First-principles data

1. β-Co: DFT (PBE) electronic density of states near the Fermi level (within about 0.2 eV) 1.147 states/eV per atom, average band velocity magnitude at EF 3.822 10⁵ m/s, near-EF spin polarization -73.71 %, modulus of rigidity (Hill average) 99.94 GPa, polycrystalline Young's modulus (Hill) 260.9 GPa, elastic stiffness c11 300.7 GPa [measured: Young's modulus = 199.7 GPa (β (fcc), 298 K), C11 = 225 GPa (298 K); Co (P63/mmc): shear modulus = 76.532 GPa]
2. I2InP2V in P-6m2: optB88-vdW electronic density of states near the Fermi level (within about 0.2 eV) 0.449 states/eV per atom
3. MoNb2ReS7Se, 2D slab, biaxially strained in plane by +1.5%: GFN1-xTB (tight binding) electronic density of states near the Fermi level (within about 0.2 eV) 0.488 states/eV per atom, strain energy Es 3.618 meV/atom, mean in-plane stress (σxx + σyy)/2 (negative in compression) 1.242 N/m
4. CGeSi6 in Cm: optB88-vdW electronic density of states near the Fermi level (within about 0.2 eV) 0.085 states/eV per atom
5. AgAu2InSn in P-6m2: SCAN electronic density of states near the Fermi level (within about 0.2 eV) 0.328 states/eV per atom
6. N4Ru3Ta in P-3m1, using the TaMo3N4 cell parameters: WC electronic density of states near the Fermi level (within about 0.2 eV) 0.860 states/eV per atom
7. C2Mn3Pr in P6/mmm: LAK (remark: doubtful) electronic density of states near the Fermi level (within about 0.2 eV) 0.552 states/eV per atom, near-EF spin polarization 6.29 %, largest atomic spin magnetic moment 2.242 Bohr magnetons
8. CdSeSn2Te2 in P3m1, using the Sn2GeSeTe2 cell parameters: DFT (PBE) (remark: doubtful) electronic density of states near the Fermi level (within about 0.2 eV) 0.088 states/eV per atom
9. bcc Sb: DFT (LDA) electronic density of states near the Fermi level (within about 0.2 eV) 0.628 states/eV per atom, average band velocity magnitude at EF 13.98 10⁵ m/s, modulus of rigidity (Hill average) 24.05 GPa, polycrystalline Young's modulus (Hill) 64.71 GPa, elastic stiffness c11 93.08 GPa, elastic stiffness c12 57.90 GPa [measured: Sb (R-3m): Young's modulus = 77.9 GPa (298 K); Sb (trigonal, R-3m): shear modulus = 20 GPa]
10. IrAs in P63/mmc: DFT (r2SCAN) electronic density of states near the Fermi level (within about 0.2 eV) 0.517 states/eV per atom, average band velocity magnitude at EF 7.296 10⁵ m/s
11. CoIrNi2Si4 in Pm, -1.2% (001) biaxial strain: DFT (PBEsol) electronic density of states near the Fermi level (within about 0.2 eV) 0.344 states/eV per atom, strain energy Es 3.795 meV/atom, avg. in-plane stress (+ = tension) -4.026 GPa
12. Ba3NiOP2 in P4/mmm: DFT (PBE) electronic density of states near the Fermi level (within about 0.2 eV) 0.682 states/eV per atom, near-EF spin polarization -19.75 %, largest atomic spin magnetic moment 0.450 Bohr magnetons
13. HfTiSi4 in Amm2, -1.5% biaxial strain in the (001) plane: PW91 electronic density of states near the Fermi level (within about 0.2 eV) 0.232 states/eV per atom, strain energy Es 6.497 meV/atom, avg. in-plane stress (+ = tension) -4.601 GPa
14. C2Sc3Tl2V3 in P-4m2, +1% (110) biaxial strain: DFT (LDA) electronic density of states near the Fermi level (within about 0.2 eV) 0.623 states/eV per atom, near-EF spin polarization -2.10 %, largest atomic spin magnetic moment 1.188 Bohr magnetons
15. AgCu2Ga in P4/mmm, +1% (001) biaxial strain: DFT (r2SCAN) electronic density of states near the Fermi level (within about 0.2 eV) 0.254 states/eV per atom, average band velocity magnitude at EF 11.05 10⁵ m/s, avg. in-plane stress (+ = tension) 0.814 GPa
16. Zr2NC in R-3m, on the lattice of Zr2NO: DFT (LDA) electronic density of states near the Fermi level (within about 0.2 eV) 0.240 states/eV per atom, average band velocity magnitude at EF 8.466 10⁵ m/s